DFT (r2SCAN) run on ReAg2Cl6 [R-3] finished: maximum spin magnetic moment on a single atom = 2.449 μB
DFT (PBE) run on triclinic sodium copper tungsten oxide Na2CuW2O8 [P-1] (remark: doubtful) finished: electron effective mass m* = 1.33 mₑ
MACE-MPA-0 (machine-learned potential) run on CrAu4 [I4/m], (110) surface, 4.6 Å film finished: surface energy per unit area = 0.9 J m⁻²
DFT (PBE) run on trigonal In2GaAsSb2 (11-20) surface [P3m1], 4.4 Å film (remark: doubtful: it includes the strain energy of another functional's geometry) finished: surface energy per unit area = 0.3 J m⁻²
WC run on ferroelectric LiTaO3 [R3c], (11-20) surface, 7.8 Å film finished: computed direct band gap = 3.076 eV [observed: bulk LiTaO3 (R3c): smallest direct gap = 4.9 eV (298 K)]
DFT (LDA) run on GeBiSbTe4 [C2/m] (remark: doubtful: it includes the strain energy of another functional's geometry) finished: heat of formation = 0.0 eV atom⁻¹
GW (G0W0 from PBEsol) run on orthorhombic ordered Sn0.5Ge0.5Se [Pmc21] finished: computed band gap Eg = 0.9 eV
DFT (PBE) run on Na3GdBr6 [R3], neutral Na vacancy (site 1 of 3), 30-atom cell finished: average nearest-neighbor outward relaxation at the defect site = 0.082 Å, largest displacement magnitude among host-lattice atoms = 0.173 Å
DFT (LDA) run on monoclinic ordered Ba1.5Sr1.5P2O8 [C2/m], F_O (site 1 of 6), 1 in 16 (remark: doubtful: it includes the strain energy of another functional's geometry) finished: energy of substitution = 2.6 eV
rSCAN run on hexagonal germanium carbide [P-6m2], isolated sheet, 3 layers finished: ionization energy = 5.2 eV
revPBE run on Sr2TiTaO6 [P4/mmm] finished: density of states within about 0.4 eV of the Fermi energy = 0.208 states/eV per atom
MACE-MPA-0 (machine-learned potential) run on Mg2Zn3O5 [Cm] finished: heat of formation = -2.0 eV atom⁻¹
PET-OMat-S (machine-learned potential) run on TiW2Se3Te3, sheet finished: average in-plane Young's modulus Y2D = 60.54 N/m
rigid-ion Morse (force field) run on tetragonal ordered Ba0.5Sr0.5ZrO3 [I-42m] (remark: without LO-TO splitting) finished: highest optical phonon frequency at Γ = 943 cm-1
DFT (PBEsol) run on rhombohedral Ru-Ni-Cu compound Ru2NiCu [R-3m] finished: a-axis lattice constant = 2.597 Å, cell parameter along the c axis = 25.23 Å, density = 10.96 g/cm^3, average nearest-neighbour interatomic distance = 2.552 Å, shortest interatomic contact = 2.538 Å
RPBE run on antifluorite lithium selenide finished: cell volume per atom = 19 Å³/atom [observed: volume = 18.05 Å³/atom (diffraction)]